Computed values

compound; symmetry; case; functional; remark; result; experiment
NiAgCu6; P2/m; -; mBEEF; -; D(E) averaged from about 0.2 eV below to about 0.2 eV above EF 0.352 states/eV per atom; -
1T-NbS2; -; +2% uniaxial deformation along [11-20]; HSE06+D3(BJ); -; "D(E) averaged from about 0.2 eV below to about 0.2 eV above EF 0.470 states/eV per atom; mean carrier speed at the Fermi energy 5.858 10⁵ m/s"; -
VRuCo2; P4/mmm; -; r2SCAN+SOC; -; D(E) averaged from about 0.2 eV below to about 0.2 eV above EF 0.884 states/eV per atom; -
BaIr2Ga5; Immm; -; TM; -; D(E) averaged from about 0.2 eV below to about 0.2 eV above EF 0.427 states/eV per atom; -
NbCr3Al2C2; P3m1; -; PBEsol; doubtful: the average over energy may be far from the value at the Fermi level itself, and can even change the other way; D(E) averaged from about 0.2 eV below to about 0.2 eV above EF 0.720 states/eV per atom; -
V5Zn2Al; I4/mmm; -; BEEF-vdW; -; D(E) averaged from about 0.2 eV below to about 0.2 eV above EF 0.972 states/eV per atom; -
Hf3B2N; P-3m1; -; PBEsol; -; D(E) averaged from about 0.2 eV below to about 0.2 eV above EF 0.250 states/eV per atom; -
Cr2Ru; Fd-3m; at 3 GPa; GAM; -; D(E) averaged from about 0.2 eV below to about 0.2 eV above EF 0.827 states/eV per atom; -
Ta2NbN3; P-6; under biaxial strain of -0.75% in the (0001) plane; PBEsol; -; "D(E) averaged from about 0.2 eV below to about 0.2 eV above EF 0.107 states/eV per atom; energy relative to the unstrained structure 2.699 meV per atom; mean in-plane stress (negative in compression) -5.057 GPa"; -
ErZrCo2; Fm-3m; under biaxial strain of +3% in the (110) plane; HISS; -; "D(E) averaged from about 0.2 eV below to about 0.2 eV above EF 0.365 states/eV per atom; spin polarization near the Fermi level 33.94 %; maximum atom-resolved spin moment 2.740 μB"; -
Ti3Ni2In3; P-62m; in the Ti3Rh2In3 lattice; PBEsol; -; "D(E) averaged from about 0.2 eV below to about 0.2 eV above EF 0.896 states/eV per atom; spin polarization near the Fermi level 13.66 %; maximum atom-resolved spin moment 0.224 μB"; -
Cr4Al3; I4/mmm; under biaxial strain of -1.6% in the (001) plane; r2SCAN; doubtful; "D(E) averaged from about 0.2 eV below to about 0.2 eV above EF 0.204 states/eV per atom; spin polarization near the Fermi level 70.76 %; maximum atom-resolved spin moment 2.498 μB; energy relative to the unstrained structure 6.012 meV per atom; mean in-plane stress (negative in compression) -4.618 GPa"; -
Ta5MoCo4; P4/mmm; -; r2SCAN; -; D(E) averaged from about 0.2 eV below to about 0.2 eV above EF 1.048 states/eV per atom; -
CoPd4Zn; P4/mmm; at 6 GPa; HSE06; -; "D(E) averaged from about 0.2 eV below to about 0.2 eV above EF 0.283 states/eV per atom; spin polarization near the Fermi level -27.81 %; maximum atom-resolved spin moment 2.445 μB"; -
Hf2PtSi2; C2/m; in the Hf2NiSi2 lattice; r2SCAN; -; "D(E) averaged from about 0.2 eV below to about 0.2 eV above EF 0.427 states/eV per atom; VRH shear modulus G 74.50 GPa; E_VRH 201.4 GPa; Poisson's ratio νH in the Hill approximation 0.352; longitudinal wave speed cL in a polycrystal 4.992 km s⁻¹; isotropic aggregate VS 2.388 km s⁻¹"; -
FeRh4ZnCd2; P4/mmm; -; HSE12; not the ground state; "D(E) averaged from about 0.2 eV below to about 0.2 eV above EF 0.293 states/eV per atom; spin polarization near the Fermi level -50.68 %; maximum atom-resolved spin moment 3.823 μB"; -
Rh2Pd7; Fmmm; -; HISS; -; "D(E) averaged from about 0.2 eV below to about 0.2 eV above EF 0.410 states/eV per atom; spin polarization near the Fermi level -65.34 %; maximum atom-resolved spin moment 1.673 μB"; -
Hf2IrSi2; C2/m; at 8 GPa; rMGGAC; -; D(E) averaged from about 0.2 eV below to about 0.2 eV above EF 0.399 states/eV per atom; -
V3PdCu; I4mm; under biaxial strain of -3% in the (001) plane; r2SCAN; -; "D(E) averaged from about 0.2 eV below to about 0.2 eV above EF 0.868 states/eV per atom; energy relative to the unstrained structure 18.18 meV per atom; mean in-plane stress (negative in compression) -6.746 GPa"; -
Hf5Si; Cmmm; at 5 GPa; LDA; -; D(E) averaged from about 0.2 eV below to about 0.2 eV above EF 0.937 states/eV per atom; -
Co3Cu7; Cm; -; PBEsol; -; "D(E) averaged from about 0.2 eV below to about 0.2 eV above EF 0.714 states/eV per atom; spin polarization near the Fermi level -51.98 %; maximum atom-resolved spin moment 1.570 μB"; -
NiCu; P3m1; at 8 GPa; LDA; -; "D(E) averaged from about 0.2 eV below to about 0.2 eV above EF 1.111 states/eV per atom; mean carrier speed at the Fermi energy 2.515 10⁵ m/s; spin polarization near the Fermi level -52.75 %; maximum atom-resolved spin moment 0.365 μB"; -
Pd3TeSSe4; P3m1; under biaxial strain of +1% in the (0001) plane; HSE06+D3(BJ); -; D(E) averaged from about 0.2 eV below to about 0.2 eV above EF 0.316 states/eV per atom; -
YPd2Al; P63/mmc; -1% biaxial strain in the (0001) plane; WC; -; D(E) averaged from about 0.2 eV below to about 0.2 eV above EF 0.567 states/eV per atom; -
U2N2Te; I4/mmm; +1.8% shear deformation between [100] and [001]; PBEsol+SOC; -; "D(E) averaged from about 0.2 eV below to about 0.2 eV above EF 1.556 states/eV per atom; maximum atom-resolved spin moment 1.573 μB; magnitude of the largest atomic orbital magnetic moment 1.746 μB"; -
Nb2MoCu; P4/mmm; -; HSE12s; -; "D(E) averaged from about 0.2 eV below to about 0.2 eV above EF 0.655 states/eV per atom; mean carrier speed at the Fermi energy 4.822 10⁵ m/s"; -
Mn5Ni; P-62m; -; OFR2; -; D(E) averaged from about 0.2 eV below to about 0.2 eV above EF 1.281 states/eV per atom; -
Sr2NiAu; P63/mmc; -; WC; -; D(E) averaged from about 0.2 eV below to about 0.2 eV above EF 0.681 states/eV per atom; -
Zr4Mg; C2/m; -; PBEsol; -; D(E) averaged from about 0.2 eV below to about 0.2 eV above EF 1.135 states/eV per atom; -
Fe2B; I4/mcm; -; LDA; -; "D(E) averaged from about 0.2 eV below to about 0.2 eV above EF 0.876 states/eV per atom; spin polarization near the Fermi level -7.17 %; maximum atom-resolved spin moment 1.583 μB"; ordered moment 1.9 μB (tetragonal CuAl2-type, for Fe)
antiperovskite Sc3InN; Pm-3m; +1.5% uniaxial strain along [001], other dimensions held; vdW-DF-cx; -; "D(E) averaged from about 0.2 eV below to about 0.2 eV above EF 0.480 states/eV per atom; energy relative to the unstrained structure 2.801 meV per atom; longitudinal stress in uniaxial tension (+) or compression (−) 3.223 GPa"; -
A15 V3Pt; -; at 3 GPa; revTPSS; -; D(E) averaged from about 0.2 eV below to about 0.2 eV above EF 1.420 states/eV per atom; -